First-principles data

Task: estimate the r²SCAN+rVV10 result for YCuTe$_2$ in I$\bar{4}$2d.
Answer: volume 32.6 Å³ per atom

Q: What does optB86b-vdW give for zinc-blende ZnS in F-43m?
A: The volume is 19.7 Å³ per atom.
Experiment gives ZnS (F-43m) a volume of 19.09 Å³/atom (diffraction).

Task: estimate the r2SCAN result for Ba$_2$B$_2$O$_5$ in P2$_1$/c.
Answer: volume 15.9 Å³ per atom

Q: What does r²SCAN+rVV10 give for NaAlTe$_2$ in I$\bar{4}$2d?
A: The volume is 33.0 Å³ per atom.